First-principles data

compound; symmetry; system; method; result; experimental value
hexagonal RbVCl3 (rubidium vanadium chloride); P63/mmc; -; r²SCAN+rVV10; formation energy from the elements -2.05 eV per atom; -
orthorhombic Si2As2H; Pbam; -; r2SCAN meta-GGA; magnetic moment 0.00 μB/atom; -
tetragonal ZnMn4O5 (zinc manganese oxide); I-4; start: r²SCAN; spin-polarised G0W0 from r²SCAN; energy of the lowest unoccupied d state above the CBM (G0W0 from r2SCAN) 2.74 eV; -
CaO2; Immm; start: HSE06; GW (G0W0 from HSE06); calculated Eg 6.09 eV; -
orthorhombic Na2AuAs (sodium gold arsenide); Cmcm; -; r2SCAN meta-GGA; magnetic moment 0.00 μB/atom; -
tetragonal ordered Cs0.2K0.8Cl; P4/nmm; -; r²SCAN+rVV10; "ρ 2.36 g cm⁻³; formation energy with respect to competing phases 31 meV/atom; cohesive energy Ec 3.37 eV per atom"; -
monoclinic Tl3Fe5O9 (thallium iron oxide); C2; -; r2SCAN meta-GGA; formation energy from the elements -1.38 eV per atom; -
PbLuAuSe3; C2/m; -; HSE06 hybrid DFT; calculated smallest direct band-gap energy Eg,dir 2.20 eV; -
CoMo(OH)6; P1; -; r²SCAN+U+rVV10; "ρ 4.20 g cm⁻³; formation energy with respect to competing phases 53 meV/atom"; -
tetragonal K2NpF8 (potassium neptunium fluoride); I4/mmm; -; r2SCAN meta-GGA; "ρ 3.65 g cm⁻³; cohesive energy Ec 4.40 eV per atom"; -
orthorhombic KBiHf2O6 (potassium bismuth hafnium oxide); Pmc21; -; DFT (PBE); atomic volume 14.5 A^3/atom; -
orthorhombic Sn2IF3; Cmcm; -; HSE06 hybrid DFT; "calculated smallest direct band-gap energy Eg,dir 3.55 eV; ρ 4.94 g cm⁻³; formation energy with respect to competing phases 3 meV/atom"; -
BaAgZnSb2; P4/nmm; -; r2SCAN meta-GGA; atomic volume 27.9 A^3/atom; -
tetragonal Lu3SbN; I41/amd; -; r2SCAN meta-GGA; calculated Eg 0.00 eV; -
monoclinic CoLiSbO4; C2/m; -; r2SCAN meta-GGA; formation energy from the elements -1.61 eV per atom; -
orthorhombic RbSb (rubidium antimonide); Cmmm; no spin; r²SCAN+rVV10; atomic volume 39.7 A^3/atom; RbSb (P21/c): volume 41.24 Å³/atom (293 K, diffraction)
tetragonal Cs5SbI2; P4/mmm; -; optB86b-vdW; formation energy from the elements -0.97 eV per atom; -
orthorhombic Na3AgO2 (sodium silver oxide); Ibam; -; PBEsol, quasi-harmonic to first order; "αL (directional mean, 300 K, PBEsol) 23.7 10⁻⁶/K; average Grüneisen parameter at room temperature (PBEsol) 1.46"; -
1T-titanium ditelluride; -; -; r²SCAN+rVV10; magnetic moment 0.00 μB/atom; -
monoclinic BaY2Se4 (barium yttrium selenide); P2/m; -; HSEsol; "calculated smallest direct band-gap energy Eg,dir 1.86 eV; ρ 4.76 g cm⁻³; formation energy with respect to competing phases 56 meV/atom"; BaY2Se4 (CaFe2O4 type, Pnma): density 5.23 g/cm³ (pycnometric)
orthorhombic Y-Os-Ga compound Y4Os3Ga5; Amm2; -; DFT (PBE); atomic volume 18.6 A^3/atom; -
cubic Nb-V-Tc-Ga compound NbVTcGa; F-43m; -; r2SCAN meta-GGA; formation energy from the elements -0.32 eV per atom; -
tetragonal RbKO (rubidium potassium oxide); P4/nmm; -; r²SCAN+rVV10; "ρ 3.61 g cm⁻³; formation energy with respect to competing phases 20 meV/atom; cohesive energy Ec 2.69 eV per atom"; -
cubic PaRh3B (protactinium rhodium boride); Pm-3m; -; r2SCAN meta-GGA; atomic volume 15.0 A^3/atom; -